Calculations on NiZnTe<sub>3</sub>O<sub>8</sub> in C2 with r2SCAN+U yield a largest atom-resolved magnetic moment of 1.70 μB, a magnetisation μ<sub>0M</sub> of 0.00 T and a lowest energy among non-FM spin configurations, referenced to FM of -6 meV per magnetic atom.
With the study of a defect in DD-RSH-CAM (with r2SCAN+rVV10's lattice and size correction), we obtain for H<sub>i</sub> in Pb<sub>3</sub>GeI<sub>8</sub> in R-3m a defect acceptor level above the VBM (DD-RSH-CAM) of 1.64 eV, a deepest defect level from the nearest band edge (DD-RSH-CAM) of 1.04 eV, an interstitial H donor level below the CBM (DD-RSH-CAM) of 1.04 eV and a DD-RSH-CAM formation energy of H_i⁺ at the VBM referenced to H<sub>2</sub> gas of -0.20 eV.
Calculations on Bi2Al4O9 in Pbam with r2SCAN yield an atomic volume of 11.9 Å³/atom. Measurements on Bi2Al4O9 (Pbam) find a volume of 11.90 Å³/atom (diffraction).
With r2SCAN, we obtain for Nd<sub>5</sub>Se<sub>4</sub> in R-3m (remark: 4f moments left out; the magnetic order is undecided) a magnetic moment per atom of 0.08 Bohr magnetons per atom.